Calculated properties

Li<sub>12</sub>As<sub>2</sub>BiP (space group Imm2), -1.2% axial strain in the [010] direction by r2SCAN meta-GGA -> mean atomic volume 16.5 Å^3/atom
In<sub>2</sub>GaAl<sub>2</sub>BAs<sub>6</sub> (space group P1), 30% unlike-species pairs, Cm ordering by r2SCAN meta-GGA -> mean atomic volume 22.8 Å^3/atom
MgTaCu<sub>4</sub> (space group F-43m), (001) biaxial strain, ε = +0.75% by r2SCAN meta-GGA -> mean atomic volume 13.7 Å^3/atom
Ni6SiGe (space group P4/mmm), P4/mmm order with 67% unlike pairs by r2SCAN meta-GGA -> mean atomic volume 10.7 Å^3/atom
InAl2N2Sb (space group Cm) by r2SCAN meta-GGA -> mean atomic volume 18.2 Å^3/atom
Ag<sub>2</sub>Li<sub>2</sub>TiS<sub>4</sub> (space group I-42m), -2% axial strain in the [001] direction by PET-OMat-S (machine-learned potential) -> mean atomic volume 21.3 Å^3/atom
Ag2TiN2 (space group P-3m1) by HISS -> mean atomic volume 12.4 Å^3/atom
Co<sub>4</sub>CuAl<sub>3</sub> (space group R-3m) by SevenNet-l3i5 (machine-learned potential) -> mean atomic volume 11.4 Å^3/atom
CuAg<sub>2</sub>Sn<sub>4</sub> (space group C2/m) by PET-OMat-S (machine-learned potential) -> mean atomic volume 22.7 Å^3/atom
AuGeSb (space group F-43m) by DFT-LDA -> mean atomic volume 22.4 Å^3/atom
Ba<sub>2</sub>SrTi<sub>3</sub>O<sub>9</sub> (space group Cm) by r2SCAN meta-GGA -> mean atomic volume 12.6 Å^3/atom
Ag2CuIn (space group P3m1), at 12 GPa by WC -> mean atomic volume 15.7 Å^3/atom
Ag<sub>4</sub>Au<sub>5</sub>Zn (space group P2/m) by r2SCAN meta-GGA -> mean atomic volume 17.1 Å^3/atom
Hf<sub>4</sub>Fe<sub>3</sub>Pt (space group Pmmm) by SevenNet-l3i5 (machine-learned potential) -> mean atomic volume 16.3 Å^3/atom
MnGa2S4 (space group P-3m1) by rVV10 (remark: not the ground state) -> mean atomic volume 21.3 Å^3/atom [lab value: MnGa2S4 (C2/c): volume 20.77 Å³/atom (diffraction)]
In<sub>3</sub>BiO<sub>7</sub> (space group Cmcm) by DFT (PBEsol) -> mean atomic volume 12.8 Å^3/atom
C<sub>14</sub>H<sub>24</sub>Sn<sub>2</sub> (space group C2/m) by PET-OMAD-S+D3(BJ) (machine-learned potential) -> mean atomic volume 10.1 Å^3/atom
TaIn<sub>2</sub>O<sub>4</sub> (space group Imma) by DFT (PBEsol) -> mean atomic volume 15.6 Å^3/atom
C<sub>6</sub>H<sub>4</sub>Br<sub>2</sub>O<sub>2</sub>S (space group Pc), (001) biaxial strain, ε = -1% by r²SCAN+D3(BJ)-ATM -> mean atomic volume 13.4 Å^3/atom
Cd<sub>3</sub>Hg<sub>3</sub>SSe<sub>5</sub> (space group P3m1) by HSE06 hybrid DFT -> mean atomic volume 28.7 Å^3/atom
Ba<sub>3</sub>Nb<sub>2</sub>TiO<sub>9</sub> (space group P-3m1) by r2SCAN meta-GGA -> mean atomic volume 13.4 Å^3/atom
MoSSe (space group Cm) by GFN1-xTB (tight binding) (remark: doubtful: it relaxed to a cell whose proportions differ from the given one's by over 8%) -> mean atomic volume 18.8 Å^3/atom
Ti<sub>2</sub>W<sub>10</sub>Al<sub>3</sub>Cu (space group Fmm2), (001) biaxial strain, ε = +4.5% by r2SCAN meta-GGA -> mean atomic volume 16.3 Å^3/atom
C4HN5 (space group P21/c), +2.4% biaxial strain in the (010) plane by r²SCAN+rVV10 -> mean atomic volume 12.3 Å^3/atom [lab value: unstrained C4HN5 (P21/c): volume 12.72 Å³/atom (200 K, diffraction)]